Computed values

- Cu2MgO4 (I4_1/amd), neutral hydrogen interstitial (H_{i}), 28-site supercell: DFT (PBEsol) (remark: doubtful) M_tot per cell 0.302 μB, highest spin moment of any atom 0.052 μB
- (110)-oriented ordered Sr1.5Ca0.5Zn surface (P4/mmm), t_film = 5.5 Å: HSE12s calculated bandgap energy 0.00 eV
- (100)-oriented Mg3S2Se surface (Immm), t_film = 9.3 Å: DFT (PBEsol) surface energy γ 0.98 J/m2
- RhAsS (P2_13): hybrid DFT (HSE06) median optical transition energy 4.494 eV
- SnGe3STe2Se (P1): DFT (PBEsol) (remark: doubtful: the cell and its end members may not have kept one structure) ΔH_mix relative to SnGe3STe3 (Pm) and SnGe3SSe3 (Pm) -2.920 meV per atom
- (110)-oriented fergusonite TaYO4 surface (C2/c), t_film = 4.7 Å: DFT (r2SCAN) calculated bandgap energy 5.01 eV; vs measured: bulk TaYO4 (C2/c): band gap = 5.0 eV (transmittance)
- (110)-oriented AgPdYMg surface (F-43m), t_film = 7.2 Å: DFT (r2SCAN) mean nearest-neighbour distance 2.820 Å, film thickness (nucleus to nucleus) 5.292 Å, minimum nearest-neighbour distance 2.754 Å
- PtCuCaO4 (Imma), substitutional fluorine on the oxygen site (F_{O}) (4-fold site), 1-in-16 replacement: DFT (r2SCAN) M_tot per cell 3 μB, highest spin moment of any atom 0.564 μB
- Y4Ge2N (I4/mmm): r2SCAN+rVV10 electronic density of states near the Fermi level (within about 0.2 eV) 0.690 states/eV per atom
- (100)-oriented Pt3Fe2 surface (Fdd2), t_film = 6.9 Å: DFT (r2SCAN) net spin moment 1.56 Bohr magnetons per atom
- MgRhZn (I4mm): hybrid DFT (HSE06) electronic density of states near the Fermi level (within about 0.4 eV) 0.221 states/eV per atom
- Ni2Pt6Nb (C2/m): HSE12s calculated bandgap energy 0.00 eV
- (100)-oriented Zr3Ca2O8 surface (C2/m), t_film = 10.5 Å: DFT (LDA) electron affinity 0.54 eV
- Al2Ag2S3Se (C2), substitutional phosphorus on the sulfur site (P_{S}) (site 1 of 2), 1-in-12 replacement: DFT (LDA) M_tot per cell 0.997 μB, highest spin moment of any atom 0.183 μB
- Pb7SSe5Te (Cm), neutral selenium monovacancy (V_{Se}) (site 1 of 5), pure-element reservoirs, 42-atom supercell: BEEF-vdW (remark: doubtful: it includes the strain energy of another functional's geometry) E_f 2.15 eV
- Sc3MnC3 (Cmcm): BEEF-vdW (remark: doubtful: it includes the strain energy of another functional's geometry) formation energy per atom -0.50 eV per atom
- PtMg2Sr (R3m), substitutional gold on the platinum site (Au_{Pt}), 1-in-8 replacement: MACE-MPA-0 (machine-learned potential) substitutional energy 0.53 eV
- Pb2BeMgP4 (I-4): DFT (r2SCAN) cell length a 5.687 Å, lattice constant c 11.63 Å, mass density 5.048 g/cm3, mean nearest-neighbour distance 2.348 Å, mean Pb–neighbor distance (4 nearest neighbors) 2.625 Å
- ordered Cd0.25Zn0.75Te (P1): SCAN+rVV10 calculated largest spacing between adjacent energy levels near the Fermi level 1.240 eV, calculated occupied-unoccupied gap 1.240 eV
- GaSe2 (P-1), 2D slab, 2L: rVV10 cleavage energy Ecl 0.39 J/m2
- (110)-oriented IrMoTaTi surface (F-43m), t_film = 4.4 Å: r2SCAN+SOC calculated bandgap energy 0.00 eV
- CoScH3 (Cmcm), neutral hydrogen monovacancy (V_{H}) (4-fold site), 40-site supercell: DFT (PBEsol) (remark: doubtful: the average over energy may be far from the value at the Fermi level itself, and can even change the other way) electronic density of states near the Fermi level (within about 0.4 eV) 0.257 states/eV per atom
- PdMg11Ca (C2/m), neutral magnesium monovacancy (V_{Mg}) (next to 1 Ca, 12 Mg and 1 Pd), pure-element reservoirs, 52-atom supercell: DFT (r2SCAN) E_f 0.97 eV
- BaAs2 (Pc), Pb substituting for As (site 4 of 6), 1 in 24: DFT (r2SCAN) substitutional energy 0.98 eV